Q: What does PBEsol give for cubic CsSnBr3 in Pm-3m?
A: The atomic volume is 38.7 Å3/atom.

Task: estimate the PBEsol result for AlGa₂In₃N₆ in #157.
Answer: atomic volume 13.2 Å3/atom

Q: What does PBE+D3(BJ) give for BrI₂PbRb in #47 (at 8 gigapascals)?
A: The calculated Eg (direct) is 1.585 eV.

Q: What does LDA give for Al₂GaN₄Sb in #111?
A: The density of electronic states g(E) within roughly 0.2 eV on either side of the Fermi level is 0.310 states/eV per atom.

Task: estimate the MACE-MPA-0 (machine-learned potential) result for CdSb₂Zr in #156.
Answer: atomic volume 30.8 Å3/atom

Q: What does PBEsol give for CuRu₄Ta₂Ti₃ in #99 (ε_biax = +0.8% in the (001) plane)?
A: The unit-cell parameter a is 3.080 Å, the lattice parameter c is 15.50 Å, the calculated density is 10.99 g/cc, the mean nearest-neighbour distance is 2.650 Å, the shortest center-to-vertex distance in the Ru coordination polyhedron is 2.626 Å and the maximum first-shell bond length around ruthenium is 3.395 Å.

Q: What does PET-OMat-S+D3(BJ) (machine-learned potential) give for Li2TiF6 in P42/mnm?
A: The second-order elastic constant C44 is 30.40 GPa, the νH is 0.259, the longitudinal wave velocity of the polycrystalline aggregate is 5.723 km s⁻¹, the aggregate shear-wave velocity VS is 3.262 km s⁻¹ and the ΘD (elastic) is 489.6 K.

Q: What does r²SCAN give for MoNTi in #22?
A: The density of electronic states g(E) within roughly 0.4 eV on either side of the Fermi level is 0.539 states/eV per atom and the ΔE relative to the Imma configuration is 9.335 meV atom⁻¹.

Q: What does r²SCAN give for Si₃Ta₂Zr₃ in #193?
A: The formation energy from the elements is -0.82 eV/atom.

Task: estimate the PET-OMat-S (machine-learned potential) result for Al₅Cu₂Ni₂Rh in #8.
Answer: atomic volume 13.8 Å3/atom

Task: estimate the PBEsol result for MnNaP in #129.
Answer: second-order elastic constant C13 24.55 GPa, second-order elastic constant C33 49.73 GPa, second-order elastic constant C44 34.36 GPa, maximum local spin moment 1.323 μB, νH 0.217 and longitudinal wave velocity of the polycrystalline aggregate 5.057 km s⁻¹
As measured, MnNaP (P4/nmm) has an ordered moment of 3.63 μB (for Mn, at 15 K, by neutron diffraction).

Task: estimate the PBE result for BaAl2HfO6 in R32.
Answer: calculated density 6.912 g/cc, mean nearest-neighbour distance 2.016 Å, unit-cell parameter a 5.401 Å and lattice parameter c 13.29 Å

Task: estimate the PBE result for IrNiSi₂Ti₂ in #11.
Answer: unit-cell parameter a 6.231 Å, cell length b 3.757 Å, lattice parameter c 7.162 Å, calculated density 7.979 g/cc, mean nearest-neighbour distance 2.433 Å and β angle of the conventional unit cell 90.40 degrees

Q: What does PBEsol give for Ba₂O₆PbTi in #123 (remark: without LO-TO splitting)?
A: The maximum zone-center phonon frequency (no LO-TO splitting) is 696 cm^-1.

Task: estimate the SevenNet-0 (machine-learned potential) result for BC8 germanium (at 3 gigapascals).
Answer: softest optical mode frequency at q = 0 (negative if unstable) 45.37 cm^-1

Task: estimate the rev-vdW-DF2 result for h-BN in P63/mmc (-1.5% uniaxial strain along [1-100]).
Answer: atomic volume 8.9 Å3/atom
As measured, unstrained BN (P63/mmc) has a volume of 9.04 Å³/atom (diffraction).

Q: What does BLYP give for Ge₃NiPd₅ in #38 (ε_biax = -1.6% in the (001) plane)?
A: The density of electronic states g(E) within roughly 0.2 eV on either side of the Fermi level is 0.236 states/eV per atom.

Q: What does MACE-MPA-0 (machine-learned potential) give for ordered In₀.₅Ga₀.₅P in #156 ((0001)-plane biaxial strain: +1.6%, cell clamped out of plane)?
A: The softest optical mode frequency at q = 0 (negative if unstable) is 69.24 cm^-1.

Q: What does PBE give for NbSi2CGe2 in Imm2?
A: The formation energy from the elements is 0.27 eV/atom.

Q: What does PBEsol give for Fe₃InO₆ in #146?
A: The formation energy from the elements is -1.35 eV/atom.

Q: What does r²SCAN give for ordered Ga₂S₁.₅Te₁.₅ in #71 (at 1 gigapascals)?
A: The calculated band gap is 0.00 eV.

Task: estimate the PET-OMAD-S (machine-learned potential) result for LaPdGa2 in Cmmm (at 9 GPa).
Answer: atomic volume 18.9 Å3/atom

Task: estimate the HSE06@PBE result for Al₃In₂N₈Y₃ in #6.
Answer: calculated band gap 2.02 eV

Task: estimate the GFN1-xTB (tight binding) result for Co₂NiRuSi₈ in #12 ((010)-plane biaxial strain: +1%, cell clamped out of plane).
Answer: strain energy Es 2.682 meV atom⁻¹ and average in-plane stress (tensile positive) 2.776 GPa